Calculated properties

PdTe2 in P-3m1, at 8 GPa by LAK → volume 23.7 Å³/atom [experiment: PdTe2 (P-3m1) at ambient pressure: volume 23.90 Å³/atom (113 K, diffraction)]
trigonal GaAl2AsSb2 in P3m1 by PET-OMAD-S (machine-learned potential) → volume 26.8 Å³/atom
Sn3GeSe8 in P2/m by rev-vdW-DF2 → volume 25.4 Å³/atom
monoclinic Ru2PtIrSi4 in Pm by DFT (PBE) → volume 14.1 Å³/atom
YSc2In2N5 in R-3m, -2% uniaxial strain along [1-100] by DFT (PBEsol) → volume 12.2 Å³/atom
eta-AuSn4 in Ccce, -2.4% biaxial strain in the (100) plane by DFT (PBE) → volume 25.7 Å³/atom [experiment: unstrained AuSn4 (Aea2): volume 24.84 Å³/atom (diffraction)]
orthorhombic MoGeSi in Cmmm by DFT (PBE) → volume 14.5 Å³/atom
cubic LiIn in Pm-3m by DFT (PBEsol) → volume 18.6 Å³/atom [experiment: LiIn (Fd-3m): volume 19.53 Å³/atom (diffraction)]
monoclinic ZnSnO3 in C2/m, at 3 GPa by rigid-ion Morse (force field) → volume 11.9 Å³/atom
trigonal W3SnS4Te4 in P3m1 by PBE+D3(BJ) → volume 21.8 Å³/atom
tetragonal Tl2CdGeTe4 in I-42m by DFT (PBE) → volume 34.0 Å³/atom [experiment: volume 31.08 Å³/atom (175 K, diffraction)]
MnPtGa in F-43m by PET-OMat-S (machine-learned potential) (remark: not the ground state) → volume 17.7 Å³/atom [experiment: MnPtGa (P63/mmc): volume 15.08 Å³/atom (diffraction)]
VO2 in I4/m by r2SCAN meta-GGA → volume 11.9 Å³/atom [experiment: VO2 (P21/c): volume 9.79 Å³/atom (diffraction)]
trigonal In2AlP3 in P3m1 by MACE-MPA-0 (machine-learned potential) → volume 24.5 Å³/atom
trigonal Fe2Ni3 in P-3m1, -4.5% biaxial strain in the (0001) plane by EAM (force field) → volume 10.1 Å³/atom
double perovskite ScPb2SbO6 by DFT-LDA → volume 12.9 Å³/atom